We ran HISS on HgBe3S2Te2 (Cm) and found that its density of states within about 0.4 eV of the Fermi level is 0.140 states/eV per atom. We ran DFT-r2SCAN on InNa₃P₂ (Ibam) and found that its computed smallest direct gap is 1.344 eV. Experiment gives InNa3P2 (P21/c) a band gap of 1.37 eV (powder, UV-Vis reflectance). When InSrLa₂ (P4/mmm) is calculated with DFT-HSE06, the lowest optical phonon at the zone centre (negative if imaginary) is 55.72 cm⁻¹. We ran DFT-PBEsol on ZnRhSr (Imma) and found that its volume is 19.0 Å³/atom. We ran DFT-r2SCAN on ZrSnGe₂O₇ (C2) and found that its volume is 13.7 Å³/atom. When PdTa₂ (Fmmm) is calculated with PET-OMat-S (machine-learned potential), the formation energy is -0.24 eV/atom. When NiCr₄AgTe₈ (F4̄3m) is calculated with DFT-r2SCAN (remark: doubtful), the volume is 25.8 Å³/atom. We ran r2SCAN+D4 on BaSr2H3O3Br3 (R3) and found that its mean electronic relative permittivity is 3.013, its long-wavelength refractive index (mean over directions) is 1.736 and its birefringence (extraordinary less ordinary index) is -0.040. We ran DFT-r2SCAN on K₂Rb₃CsAs₂ (P3m1) (+2% strain along [0001], no Poisson relaxation) (remark: without LO-TO splitting) and found that its highest zone-center phonon frequency is 127 cm-1. When Cu₄NiTa (F4̄3m) is calculated with optB88-vdW, the density of states within about 0.4 eV of the Fermi level is 0.496 states/eV per atom. We ran DFT-r2SCAN on ZnSnSrSb₂ (Cmc2₁) (constrained to the BaSnZnSb₂ lattice) (remark: without LO-TO splitting) and found that its highest zone-center phonon frequency is 152 cm-1. We ran DFT-r2SCAN on Hf₂GeN₄ (P3̄m1) and found that its mean electron effective mass is 0.30 m_e. When Al₅P₂As₃ (I4̄m2) (+2% isotropic strain within the (110) plane) is calculated with DFT-PBEsol, the lowest optical phonon at the zone centre (negative if imaginary) is 74.38 cm⁻¹, the mean electronic relative permittivity is 9.124 and the long-wavelength refractive index (mean over directions) is 3.021. When VPO₅ (vanadyl phosphate) (P4/nmm) is calculated with HSE06+D3, the computed smallest direct gap is 3.389 eV. We ran MACE-MPA-0 (machine-learned potential) on NiTiSi (P6̄2m) and found that its volume is 13.2 Å³/atom. As measured, NiTiSi (Pnma) has a volume of 13.19 Å³/atom (diffraction). We ran DFT-PBEsol on AlZn₂NO₂ (Cmc2₁) and found that its static dielectric constant is 9.5. We ran DFT-HSE06 on NiV₂Si₂ (Immm) and found that its volume is 12.3 Å³/atom. When FeLuY₂O (P4/mmm) (under 15 GPa) is calculated with r2SCAN+rVV10, the volume is 17.7 Å³/atom. We ran DFT-HSE06 on Ca₂Sr₄P₃At₃ (C2/m) (remark: doubtful: it includes the strain energy of another functional's geometry) and found that its energy of mixing from Sr2PAt and Ca2PAt in the R-3m structure is 4.737 meV/atom. We ran DFT-r2SCAN on TiAs (P63/mmc) (+1.5% uniaxial strain along [11-20]) and found that its volume is 17.4 Å³/atom. When MnCo2Ga3 (P4/mmm) is calculated with DFT-HSE06 (remark: doubtful: the cell isn't fully relaxed), the volume is 12.9 Å³/atom. When La₃N₂S (C2/m) is calculated with vdW-DF3-opt1, the density of states within about 0.4 eV of the Fermi level is 0.242 states/eV per atom. We ran DFT-r2SCAN on Si₂CGe (I4̄2d) and found that its volume is 14.9 Å³/atom. When Al₂In₂AsP₃ (P4̄m2) is calculated with TM, the formation energy is -0.30 eV/atom. When ZnNbSc₂ (P4/mmm) is calculated with DFT-PBEsol, the bulk modulus is 92 GPa. We ran DFT-PBEsol on ZnRuTi₂ (P4/mmm) and found that its bulk modulus is 169 GPa. When PdBaGe₂ (R3̄m) is calculated with PET-OMat-S (machine-learned potential), the volume is 24.7 Å³/atom. We ran MACE-MPA-0 (machine-learned potential) on Bi₂Ca₅O₂ (P4/mmm) and found that its formation energy is -1.84 eV/atom. We ran DFT (LDA) on CoNi₂Ru₂ (Immm) and found that its density of states within about 0.2 eV of the Fermi level is 1.504 states/eV per atom, its spin polarisation near the Fermi level is -4.98 % and its largest spin moment on one atom is 0.648 μB. When PtSnS (Pca21) is calculated with DFT-r2SCAN, the highest zone-centre vibration of the computed cell is 330.1 cm⁻¹. We ran DFT-HSE06 on In₂Cu₈PdNi (Immm) and found that its formation energy is -0.08 eV/atom. When Ti₃ZrN₄O₂ (Cm) is calculated with optB88-vdW (remark: doubtful: it includes the strain energy of another functional's geometry), the energy of mixing from Ti2N2O and Zr2N2O in the C2/m structure is -7.135 meV/atom.